DFT results

| Crystal | Space group | Case | Theory | Remark | Result | experiment |
|---|---|---|---|---|---|---|
| ordered W0.5Mo0.5Se2 | Pmma, No. 51 | 2D sheet, 1L | DFT-LDA | - | computed band gap 1.51 eV | W0.5Mo0.5Se2 (monolayer, P63/mmc): optical gap 1.57 eV (monolayer, 300 K, photoluminescence) |
| CoNi3B2 (110) surface | Fmm2, No. 42 | 7.3 Å thick | GGA-PBE | - | surface formation energy 2.37 J/m^2 | - |
| ordered Ge1.5Si1.5N4 | Pm, No. 6 | neutral Si-site vacancy (site 1 of 3), 28-atom host supercell | GGA-PBEsol | doubtful | largest atomic spin magnetic moment 0.352 μB | - |
| zinc blende Si0.5Ge0.5 (110) surface | - | hydrogen-terminated film, 7.9 Å thick | PBE0@PBE | - | computed minimum direct energy gap 2.494 eV | - |
| HfTaSi | Ima2, No. 46 | - | rev-vdW-DF2 | - | D(E) averaged from about 0.2 eV below to about 0.2 eV above E_F 0.528 states/eV per atom | - |
| InGaAs2 | P3m1 | - | GGA-PBEsol | - | lattice parameter a 4.140 angstrom; c lattice constant 6.845 angstrom | - |
| YInAlN3 | P3m1 | Zn substituting for Al, 1 in 9 | PW91+U | doubtful | total spin moment per cell 0.001 μB; largest atomic spin magnetic moment 0.000 μB | - |
| Ge2Sb2Te5 (010) surface | Cm, No. 8 | 12.0 Å thick | r2SCAN+rVV10 | - | E_vac − E_VBM 4.66 eV | - |
| ZrSn2S4Se2 | P3m1, No. 156 | Hf substitutional on Zr, sublattice concentration 1/4 | LAK | doubtful: it includes the strain energy of another functional's geometry | energy of substitution -0.04 eV | - |
| Cs3BiSbBr9 | P3m1 | - | AM05 | doubtful: it includes the strain energy of another functional's geometry | enthalpy of formation -1.27 eV atom⁻¹ | - |
| Pb5CdTe6 | P-1, No. 2 | neutral Pb-site vacancy (site 1 of 3), 24-atom host supercell | GGA-PBE | - | computed largest spacing between adjacent energy levels near the Fermi level 0.603 eV; computed HOMO-LUMO energy gap ΔE_HL 0.000 eV | - |
| ordered Si0.125Ge0.875 | P-43m, No. 215 | - | GGA-PBEsol | - | highest zone-center phonon frequency of the computed cell 379.4 1/cm; ΔH_mix from the Fd-3m end members Ge and Si 8.157 meV atom⁻¹ | - |
| hexagonal GaTe | P6_3/mmc, No. 194 | - | PBE+D3(BJ) | - | lattice parameter a 4.072 angstrom; c lattice constant 16.69 angstrom; crystallographic density D_x 5.470 g/cc; average nearest-neighbour interatomic distance 2.563 angstrom; average interlayer spacing 8.343 angstrom | a = 4.02, c = 16.71 Å (hexagonal, layered); GaTe (monoclinic, C2/m): density 5.44 g/cm³ |
| YScTa2O8 | P2, No. 3 | - | GGA-PBE | - | atomic volume 12.4 Å³ per atom | - |
| CuAu-ordered In0.5Al0.5As | P-4m2, No. 115 | neutral As-site vacancy, 32-atom supercell at +2% equibiaxial strain parallel to (001), pure elements as reservoirs | PBE+D3 | doubtful: it includes the strain energy of another functional's geometry | energy of formation 3.32 eV | - |
| chalcopyrite MgGeP2 (110) surface | - | 4.1 Å thick | GGA-PBE | - | surface formation energy 0.58 J/m^2 | - |
| K2NaAlF6 | Fm-3m, No. 225 | neutral Al-site vacancy, 40-atom host supercell | DFT-LDA | - | total spin moment per cell 3 μB; largest atomic spin magnetic moment 0.493 μB | - |
| CdZnSSe | R3m, No. 160 | - | Stillinger-Weber (force field) | - | atomic volume 23.8 Å³ per atom | - |
| Cs2KScH6 | Fm-3m, No. 225 | - | HSE | - | computed band gap 4.28 eV | - |
| ZrTa2Nb3N6 | Amm2, No. 38 | - | PW91 | - | D(E) averaged from about 0.4 eV below to about 0.4 eV above E_F 0.284 states/eV per atom | - |
| ScInAl4N6 | Cm, No. 8 | - | DFT-LDA | - | average nearest-neighbor distance around In (CN = 4) 2.111 angstrom; average nearest-neighbor distance around Sc (CN = 4) 2.064 angstrom | - |
| MgZnGe2O4 | Pm, No. 6 | - | DFT-LDA | - | m_e* 0.39 mₑ | - |
| Cd5Zn2S7 | R3m | - | MACE-MPA-0 (machine-learned potential) | - | shear modulus (VRH average) 17.29 GPa; Young's modulus E in the Hill approximation 46.83 GPa; C11 81.48 GPa; C12 39.35 GPa; C13 35.84 GPa; C33 98.53 GPa | - |
| AuFeTe2 (10-10) surface | P-3m1, No. 164 | 10.7 Å thick | GGA-PBEsol | doubtful | surface formation energy 0.61 J/m^2 | - |
| OsO2 (100) surface | P4_2/mnm, No. 136 | 8.9 Å thick | GGA-PBEsol | - | work function 5.40 eV | - |
| InGaNAs (11-20) surface | P3m1, No. 156 | 5.6 Å thick | GGA-PBE | - | E_vac − E_VBM 4.80 eV | - |
| diamond cubic Si (111) surface | - | hydrogen-terminated film, 9.4 Å thick | PW91 | - | E_vac − E_VBM 4.90 eV | - |
| Zr2Ta5C7 | C2/m, No. 12 | P substitutional on C (site 3 of 4), sublattice concentration 1/21 | r2SCAN+D3(BJ) | - | D(E) averaged from about 0.4 eV below to about 0.4 eV above E_F 0.277 states/eV per atom | - |
| InGaAl2P4 | P3m1 | neutral Ga vacancy, 32-atom cell, from the pure elements | GGA-PBEsol | - | energy of formation 4.17 eV | - |
| HfZrP2Cl2 | - | 2D sheet | WC | - | E_vac − E_VBM 5.88 eV | - |
| CdIn2Se4 | P-42m, No. 111 | Cl substitutional on Se, sublattice concentration 1/16 | r²SCAN | - | computed largest spacing between adjacent energy levels near the Fermi level 1.227 eV; computed HOMO-LUMO energy gap ΔE_HL 0.000 eV | undoped CdIn2Se4 (α, P-42m): band gap 1.55 eV (indirect, photoconductivity) |
| O2-LiCoO2 | P6_3mc, No. 186 | - | HSE03 | - | computed band gap 3.89 eV | - |